First-principles data

With GGA-PBEsol, we obtain for Li₂PtH₆ (lithium hexahydridoplatinate(IV)) [Fm-3m] a formation energy of -0.43 eV per atom. Calculations on CrTiP2N6 [C2/c] with r²SCAN yield a formation energy of -0.76 eV per atom. With r²SCAN, we obtain for ThIr2 [Fd-3m] a formation energy of -0.86 eV per atom. Experimentally, it has a formation enthalpy of -234 kJ/mol, or -0.808 eV per atom (give or take 0.035, by high-temperature direct synthesis calorimetry). With r²SCAN, we obtain for Li3VO4 [Cmcm] a formation energy of -2.54 eV per atom. Calculations on CuMoF₈ [P42₁2] with r2SCAN+U yield a formation energy of -2.29 eV per atom. With r²SCAN, we obtain for Cs₃AlO₃ [C2/m] a formation energy of -2.08 eV per atom. With r²SCAN, we obtain for ZrMn₄P₂ [P4/nmm] a formation energy of -0.65 eV per atom. With r2SCAN+rVV10, we obtain for Tl₆SeI₄ (thallium selenoiodide) [P4/mnc] a formation energy of -0.66 eV per atom. When Tl6SeI4 (P4/mnc) is measured, the formation enthalpy is -609.7 kJ/mol (298 K, EMF). With r²SCAN, we obtain for CsBe₂(BO₃)F₂ (CBBF) [R32] a formation energy of -3.04 eV per atom. Calculations on Ta₂Pb₁₃Sn₂Se₃ [P-6m2] with r²SCAN yield a formation energy of -0.18 eV per atom. Calculations on NiCoO3 [R-3] with r2SCAN+rVV10 yield a formation energy of -1.26 eV per atom. With rev-vdW-DF2, we obtain for AuBrF [C2/m] a formation energy of -0.54 eV per atom. With r²SCAN, we obtain for Sm2Mg3Cd [P4/mmm] a formation energy of -0.16 eV per atom. Calculations on SrMg₂MnH₈ [P-3m1] with r²SCAN yield a formation energy of -0.36 eV per atom. Calculations on PbZrF₆ (lead hexafluorozirconate) [Cmcm] with GGA-PBE yield a formation energy of -3.23 eV per atom. With r2SCAN+rVV10, we obtain for Cs₆PtSeI₂ [P4mm] a formation energy of -1.10 eV per atom. With r²SCAN, we obtain for Li3SF [R-3c] a formation energy of -2.10 eV per atom. With r²SCAN, we obtain for Ag₂AcBS₄ [I-42m] a formation energy of -1.02 eV per atom. Calculations on MnTiBr₅ [C2/m] with r2SCAN+U+rVV10 yield a formation energy of -1.35 eV per atom. With r²SCAN, we obtain for Sr₃Zn₅Al [P-62m] a formation energy of -0.24 eV per atom. Calculations on CeTl [Pm-3m] with r²SCAN yield a formation energy of -0.42 eV per atom. Calculations on SrCa₂(O₂)₃ [P-62m] with r²SCAN yield a formation energy of -2.00 eV per atom. Calculations on NaMg₂B₂ [P6₃/mmc] with r²SCAN yield a formation energy of -0.03 eV per atom. Calculations on L10 NiPt [P4/mmm] with GGA-PBE yield a formation energy of -0.10 eV per atom. Measurements on Pt0.5Ni0.5 (alloy, Fm-3m) find a formation enthalpy of -9.264 kJ/mol, or -0.09601 eV/atom (298 K, solid solution, from solid Pt and Ni). Calculations on Li2CuO5 [Amm2] with GGA-PBE yield a formation energy of -0.84 eV per atom. Calculations on Tl (thallium metal) [P6₃/mmc] (spin-restricted) with r²SCAN yield a formation energy of 0.00 eV per atom. With r2SCANh, we obtain for GaAlP2 [P3m1] a formation energy of -0.65 eV per atom. With r2SCAN+rVV10, we obtain for MnBr₂ (manganese bromide) [P-1] a formation energy of -1.17 eV per atom. As measured, MnBr2 (P-3m1) has a formation enthalpy of -1.33 eV/atom (298 K, from Mn(s) and liquid Br2, evaluated from literature data). With r2SCAN+rVV10, we obtain for Cs2GeS4 [C2/m] a formation energy of -1.01 eV per atom. Calculations on CrVO4-type titanium(III) phosphate with r2SCAN+U yield a formation energy of -2.88 eV per atom. Calculations on Ho2O3 [R-3c] with r²SCAN yield a formation energy of -3.88 eV per atom. As measured, Ho2O3 (C-type, Ia-3) has a formation enthalpy of -1880.7 kJ/mol (298 K). With r2SCANh, we obtain for CeFeO₃ [Pnma] a formation energy of -2.89 eV per atom.